| Compound | Symmetry | Case | experimental value | Functional | Remark | Result |
|---|---|---|---|---|---|---|
| Ba2RuZnO6 | Fm-3m | -1% uniaxial strain parallel to [111] | - | r2SCAN | not the ground state | total magnetic moment per atom 0.2 Bohr magnetons per atom |
| Fr2Ga2Bi2O | C2/m | - | - | PBEsol | without LO-TO splitting | ω_max(Γ) 595 cm^-1 |
| AlAs | P42/mnm | - | AlAs (zinc blende, F-43m): highest zone-centre phonon 363 cm⁻¹ (Raman) | PET-OMAD-S (machine-learned potential) | without LO-TO splitting | ω_max(Γ) 370 cm^-1 |
| As2S2Se | R-3m | - | - | PET-OMat-S+D3(BJ) (machine-learned potential) | - | bulk elastic modulus 32 GPa |
| NaClF | I4/mmm | - | - | r2SCAN | - | ΔH_f -1.9 eV/atom |
| Cr4Ru | I4/m | +2% (001) biaxial strain | - | PBEsol | - | lowest ω_opt(Γ) (< 0 if imaginary) 141.4 cm^-1 |
| LaTe2 | C2/m | - | - | HSE06 | - | calculated energy gap 1.0 eV |
| ZrZn2 | P63/mmc | - | - | WC | - | electronic density of states near the Fermi level (within about 0.2 eV) 0.317 states/eV per atom |
| TaCu2In | Fm-3m | +3% (110) biaxial strain | - | HSE06 | without LO-TO splitting | ω_max(Γ) 189 cm^-1 |
| ZnGa2GeN4 | I-42m | - | ZnGa2GeN4 (alloy, P63mc): band gap 3.02 eV | HSE06 | - | calculated minimum direct band gap 2.991 eV |
| KNa2SbSeS3 | Cm | - | - | PET-OMAD-S+D3(BJ) (machine-learned potential) | - | bulk elastic modulus 24 GPa |
| Bi2O3 | P-421c | - | optical gap 2.27 eV (from a Tauc plot for an indirect gap, at an unstated temperature, by diffuse reflectance, on a powder) | M06-SX | - | calculated energy gap 3.1 eV |
| BaHgBiH | P4/nmm | - | - | PBEsol | - | electronic density of states near the Fermi level (within about 0.2 eV) 0.187 states/eV per atom; G_VRH 20.10 GPa; isotropic Young's modulus in the Voigt–Reuss–Hill (VRH) scheme 51.32 GPa; elastic stiffness c11 71.96 GPa; elastic stiffness c12 23.92 GPa; elastic stiffness c13 26.77 GPa |
| Na2ThPbSeS3 | Pm | - | - | r2SCAN | - | ΔH_f -1.6 eV/atom |
| CsC2O2 | C2/m | -1.2% uniaxial strain parallel to [010] | - | HSE06 | - | calculated energy gap 4.2 eV |
| zinc-blende HgSe | F-43m | -1.5% uniaxial strain along [111] | - | PBEsol+D3(BJ) | - | E(ε) − E(0) 1.094 meV atom⁻¹; uniaxial tensile stress (negative in compression) -0.798 GPa |